First-principles data

Crystal, Space group, System, experimental value, Method, Remark, Result
η-Ti3N2, R-3m, at 5 GPa, -, HSE, -, volume 10.7 Å³ per atom
CsAuZnSe2, Cmme, -, -, MACE-MPA-0 (machine-learned potential), -, bulk modulus 17 GPa
Si2Te, Cmcm, pressure: 2 GPa, -, r²SCAN+rVV10, -, unit-cell edge length a 3.933 Å; b-axis length 19.75 Å; unit-cell parameter c 3.809 Å; crystal density 4.125 g/cm^3; mean nearest-neighbour distance 2.402 Å; d_min(Te–first shell) 2.515 Å
NaRhSe2, P-3m1, -, -, GGA-PBEsol, doubtful, "mean electronic dielectric constant ε∞ 15.15; average lattice thermal conductivity at room temperature 7.756 W m⁻¹ K⁻¹; in-plane (⊥ c) lattice thermal conductivity at room temperature 10.65 W m⁻¹ K⁻¹; phonon thermal conductivity along the c-axis at room temperature 1.966 W m⁻¹ K⁻¹; mean phonon thermal conductivity κph at room temperature, excluding phonon-isotope scattering 7.922 W m⁻¹ K⁻¹; polarization-averaged long-wavelength refractive index 3.892"
Ti2Co2Al, Immm, -, -, PBEsol+DMFT, -, largest paramagnetic-state d-shell local moment at long times 0.122 μ_B; largest instantaneous d-shell moment m_inst 1.622 μ_B; quasiparticle mass renormalization 1.228
SrIn4, I4/mmm, -, -, rev-vdW-DF2, doubtful: it includes the strain energy of another functional's geometry, formation energy -0.27 eV/atom
ordered Mg0.75Hg0.25S, Cmmm, -, -, HISS, without LO-TO splitting, maximum zone-center phonon frequency (no LO-TO splitting) 328 cm-1
InGaAlBN4, I-4, -, -, GGA-PBEsol, -, volume 10.4 Å³ per atom
PtNi, R-3m, -, "Ni0.5Pt0.5 (alloy, Fm-3m): ordered moment = 0.28 μB (for Ni, magnetic diffuse neutron scattering)", AM05, -, N(E) within ~0.2 eV of EF 1.536 states/eV per atom; mean Fermi speed 3.282 10⁵ m/s; degree of spin polarisation around EF -69.41 %; max. atomic spin moment ms 0.843 μ_B
MgS, R3m, -, MgS (Fm-3m): volume = 17.61 Å³/atom (diffraction), PET-OMAD-S (machine-learned potential), -, volume 22.5 Å³ per atom
ZnIn2Cl4, C2/m, -, -, rVV10, -, formation energy -1.13 eV/atom
HfTa2C3, Immm, -, -, TM, -, volume 11.4 Å³ per atom
TiTaW2, F-43m, -, -, BEEF-vdW, -, softest optical mode frequency at q = 0 (negative if unstable) 142.8 cm-1
PtV2Si2, P4/mbm, -, -, PBEsol+DMFT, -, largest paramagnetic-state d-shell local moment at long times 0.373 μ_B; largest instantaneous d-shell moment m_inst 1.950 μ_B; quasiparticle mass renormalization 1.383
In2Ga2PSb3, Cm, at 1.5 GPa, -, SevenNet-l3i5 (machine-learned potential), -, volume 29.4 Å³ per atom
BaPdCuGa, R3m, ε_biax = -1.5% in the (0001) plane, -, TM, -, volume 22.3 Å³ per atom
cubic Cu3N, -, -, volume = 13.87 Å³/atom (diffraction), PBEsol+D3(BJ), -, volume 13.0 Å³ per atom
In3AlSb2As2, C2, -, -, r²SCAN, -, crystal density 5.274 g/cm^3; mean nearest-neighbour distance 2.596 Å; unit-cell edge length a 13.84 Å; b-axis length 6.234 Å; unit-cell parameter c 6.226 Å; β (conventional cell) 116.3 degrees
VWRhAu, Pmmm, -, -, HSE, -, volume 14.6 Å³ per atom
SrPtSn2Si, I4mm, -, -, HSE12s, -, theoretical energy band gap 0.00 eV
Be2ZnSe2Te, I-4m2, -, -, GGA-PBEsol, -, volume 20.3 Å³ per atom
BaTaNO2, P4mm, -, -, mBJ, -, me* 0.63 m₀
ZrO2, P42/nmc, "+2% uniaxial strain along [001], other dimensions held", -, r²SCAN, -, energy difference ΔE with respect to the unstrained lattice 3.896 meV per atom; applied uniaxial stress (σ > 0 for tension) 5.336 GPa
Nb3Pd, P4/mmm, -, -, GGA-PBEsol, -, volume 16.8 Å³ per atom